First-principles data

formula  symmetry  system  lab value  method  cell volume per atom [A^3/atom]
Ni3 Th2  Cmcm, No. 63  -  -  GGA-PBE  20
Ca3Sn4Se7  I4/mmm  -  -  r2SCAN+rVV10  27
LiNb3O4  P-4m2  -  -  r²SCAN  11
Ti3InN  Pm-3m  -  -  r2SCAN+rVV10  15
O1 Se3 W1  P2/c, No. 13  -  -  r2SCAN+rVV10  23
Ca1 Si2 Th1  Pmmn, No. 59  -  -  r2SCAN+rVV10  24
B19 VPt  -  -  VPt (P4/mmm): volume 14.08 Å³/atom (diffraction)  GGA-PBE  14
Li2RhPb  F-43m  -  -  r2SCAN+rVV10  16
orthorhombic PbBr$_2$  -  -  volume 30.32 Å³/atom (diffraction)  r2SCAN+rVV10  30
Hf2GaSb3  P-4m2  -  -  GGA-PBE  22
BaPt2As2  P4/mmm  -  -  r²SCAN  22
Cs3 I1 Te1  P2$_1$/m, No. 11  -  -  r2SCAN+rVV10  52
AlB2-type BaGa$_2$  P6/mmm, No. 191  -  -  GGA-PBE  29
Pb5Zn2F14  P-1  -  -  r²SCAN  15
Tl5P3O10  C2  -  -  r2SCAN+rVV10  18
PaCBr  P4/nmm  -  -  r2SCAN+D4  21
Au3 In1 Pb1  P-3m1, No. 164  -  -  r2SCAN+rVV10  22
pseudobrookite-type Ga$_2$TiO$_5$  -  -  -  r²SCAN  11
Cs2CaSnCl6  Fm-3m  -  -  r2SCAN+rVV10  33
N2 S1 Ti3  P4/nmm, No. 129  -  -  r²SCAN  12
Br1 Cl1 Gd1 I1  C2/m, No. 12  -  -  r2SCAN+rVV10  30
O16 Pb1 Si4 Th3  P1, No. 1  -  -  r2SCAN+rVV10  12
Ca1 Te1 Zr1  I4/mmm, No. 139  nonmagnetic calculation  -  r2SCAN+rVV10  26
Bi1 Ce2 N2  I4/mmm, No. 139  -  -  r2SCAN+rVV10  21
ThZr2W3Re3  P-3m1  -  -  r²SCAN  19
hexagonal Gd$_2$O$_2$S  P-3m1, No. 164  -  volume 17.15 Å³/atom (293 K, diffraction)  r²SCAN  17
Lu2 Pd2 Sm1  Cmmm, No. 65  -  -  r²SCAN  23
Ba2 La1 Rh3 Si3  Pmmn, No. 59  -  -  r2SCAN+rVV10  26
B4 V3  Immm, No. 71  -  volume 8.62 Å³/atom (295 K, diffraction)  r²SCAN  8
Bi3InO6  Ia-3  -  -  r²SCAN  16
rutile MgF$_2$  -  -  volume 10.87 Å³/atom (diffraction)  r²SCAN  11
B1 Sb1 Ta3  Cmcm, No. 63  nonmagnetic calculation  -  r2SCAN+rVV10  17